Calculated properties

1. W4BC [P2/c, No. 13], under biaxial strain of +1.5% in the (100) plane, other dimensions fixed: DFT (PBEsol) mean density of states in a window of roughly ±0.4 eV centred on E_F 0.450 states/eV per atom, strain-induced change in total energy 12.29 meV per atom, direction-averaged in-plane stress σ_ip (positive for tension) 10.26 GPa
2. Zr4Pt2NiPd [P1, No. 1], P1 site ordering, fraction of unlike pairs = 56%: hybrid DFT (HSE06) mean density of states in a window of roughly ±0.4 eV centred on E_F 0.598 states/eV per atom
3. Y2Zr2BiSb [Cmcm, No. 63]: DFT (PBEsol) mean density of states in a window of roughly ±0.4 eV centred on E_F 0.894 states/eV per atom
4. ordered Sn3CdTe0.5Se3.5 [I4/mmm, No. 139], at the lattice parameters of Sn6Ge2TeSe7: DFT (r2SCAN) mean density of states in a window of roughly ±0.4 eV centred on E_F 0.142 states/eV per atom
5. Pb2Zn2SnSe5 [R3m, No. 160]: DFT (PBEsol) mean density of states in a window of roughly ±0.4 eV centred on E_F 0.139 states/eV per atom
6. Y3ScGa2Se6 [Cm, No. 8], under biaxial strain of +1.6% in the (100) plane, other dimensions fixed: HISS mean density of states in a window of roughly ±0.4 eV centred on E_F 0.392 states/eV per atom, strain-induced change in total energy 5.057 meV per atom, direction-averaged in-plane stress σ_ip (positive for tension) 2.017 GPa
7. Zr2OsCo [R-3m], -3% biaxial strain in the (110) plane: DFT (PBEsol) (remark: not the ground state) mean density of states in a window of roughly ±0.4 eV centred on E_F 0.682 states/eV per atom, maximum spin magnetic moment on a single atom 0.720 μ_B, strain-induced change in total energy 27.50 meV per atom, direction-averaged in-plane stress σ_ip (positive for tension) -9.162 GPa
8. TiSn3S7Te [P3m1, No. 156], uniaxial [11-20] strain of +1.2%: r2SCAN+rVV10 (remark: doubtful: the average over energy may be far from the value at the Fermi level itself, and can even change the other way) mean density of states in a window of roughly ±0.4 eV centred on E_F 0.268 states/eV per atom
9. V2WN3 [P3, No. 143], biaxially strained by +1% in the (0001) plane: DFT (PBEsol) mean density of states in a window of roughly ±0.4 eV centred on E_F 0.622 states/eV per atom, strain-induced change in total energy 3.956 meV per atom, direction-averaged in-plane stress σ_ip (positive for tension) 6.527 GPa
10. Nb5Ir7 [Pmm2, No. 25], biaxially strained by +3.6% in the (001) plane: MS-PBEl mean density of states in a window of roughly ±0.4 eV centred on E_F 0.771 states/eV per atom
11. ScCoC [P42/mmc], spins alternating (110) planes: DFT (PBEsol) mean density of states in a window of roughly ±0.4 eV centred on E_F 0.639 states/eV per atom, total energy with respect to the ferromagnetically initialised solution 5.43 meV per Co atom
12. FeRu4CoAl6 [Amm2, No. 38]: DFT (PBEsol) (remark: not the ground state) mean density of states in a window of roughly ±0.4 eV centred on E_F 0.711 states/eV per atom, degree of spin polarisation around E_F -33.86 %, maximum spin magnetic moment on a single atom 1.718 μ_B
13. yttrium ruthenate [Fd-3m, No. 227], biaxially strained by -1% in the (001) plane: optPBE-vdW mean density of states in a window of roughly ±0.4 eV centred on E_F 0.735 states/eV per atom, degree of spin polarisation around E_F -13.70 %, maximum spin magnetic moment on a single atom 0.328 μ_B [lab value: unstrained Y2Ru2O7 (cubic pyrochlore, Fd-3m): ordered moment = 1.36 μB (for Ru, neutron powder diffraction)]
14. Ir4Pt6Ni2CuAu3 [P1, No. 1], under 3 GPa pressure: BEEF-vdW mean density of states in a window of roughly ±0.4 eV centred on E_F 1.224 states/eV per atom
15. TaNb2Cu2Al7 [Cm]: DFT (PBEsol) mean density of states in a window of roughly ±0.4 eV centred on E_F 0.547 states/eV per atom
16. Ti6C5S [C2/m, No. 12], under 9 GPa pressure: MS2 mean density of states in a window of roughly ±0.4 eV centred on E_F 0.273 states/eV per atom
17. Cu3RuF7 [Cm, No. 8]: DFT (r2SCAN) mean density of states in a window of roughly ±0.4 eV centred on E_F 0.565 states/eV per atom, degree of spin polarisation around E_F -95.82 %, maximum spin magnetic moment on a single atom 0.670 μ_B
18. ReNiSn [P-43m, No. 215], under 10 GPa pressure: DFT (PBEsol) mean density of states in a window of roughly ±0.4 eV centred on E_F 0.940 states/eV per atom, maximum spin magnetic moment on a single atom 0.003 μ_B
19. LiScPdGe [P-43m, No. 215]: DFT (r2SCAN) mean density of states in a window of roughly ±0.4 eV centred on E_F 0.441 states/eV per atom
20. AuCu3-type PuAl3: LDA (VWN) mean density of states in a window of roughly ±0.4 eV centred on E_F 1.106 states/eV per atom, maximum spin magnetic moment on a single atom 4.886 μ_B
21. Ba3Ta2CrO9 [P-3m1, No. 164], uniaxial [0001] strain of +2%: hybrid DFT (HSE06) mean density of states in a window of roughly ±0.4 eV centred on E_F 0.108 states/eV per atom, degree of spin polarisation around E_F -89.71 %, maximum spin magnetic moment on a single atom 2.452 μ_B
22. VCoCd2 [P4/mmm, No. 123]: DFT (PBEsol) mean density of states in a window of roughly ±0.4 eV centred on E_F 1.089 states/eV per atom, degree of spin polarisation around E_F -32.44 %, maximum spin magnetic moment on a single atom 1.951 μ_B
23. Mo2ReSnS8 [Pmm2, No. 25], Pmm2 site ordering, fraction of unlike pairs = 57%: rVV10 mean density of states in a window of roughly ±0.4 eV centred on E_F 0.386 states/eV per atom
24. Ge7Si6C3 [R3m, No. 160], under 6 GPa pressure: DFT (r2SCAN) mean density of states in a window of roughly ±0.4 eV centred on E_F 0.113 states/eV per atom
25. Y5ScRh3Pd3 [Imm2, No. 44]: EV93 mean density of states in a window of roughly ±0.4 eV centred on E_F 0.571 states/eV per atom
26. Cu3W13 [Amm2]: optB88-vdW mean density of states in a window of roughly ±0.4 eV centred on E_F 0.721 states/eV per atom
27. USb2 [P4/nmm]: DFT (r2SCAN) mean density of states in a window of roughly ±0.4 eV centred on E_F 0.918 states/eV per atom, maximum spin magnetic moment on a single atom 2.023 μ_B [lab value: ordered moment = 1.88 μB (for U)]
28. MnW3Co8 [P-4m2, No. 115]: HSE12 mean density of states in a window of roughly ±0.4 eV centred on E_F 0.281 states/eV per atom, degree of spin polarisation around E_F -25.47 %, maximum spin magnetic moment on a single atom 4.083 μ_B
29. Cu12In3Sn [P4/mmm, No. 123]: hybrid DFT (HSE06) mean density of states in a window of roughly ±0.4 eV centred on E_F 0.239 states/eV per atom
30. Sb3S3O [P63/m]: SG4 (remark: doubtful) mean density of states in a window of roughly ±0.4 eV centred on E_F 0.274 states/eV per atom
31. Mo5Ge3 [I4/mcm, No. 140]: DFT (LDA) mean density of states in a window of roughly ±0.4 eV centred on E_F 0.690 states/eV per atom
32. TaReTe4 [Amm2, No. 38]: TASK mean density of states in a window of roughly ±0.4 eV centred on E_F 0.600 states/eV per atom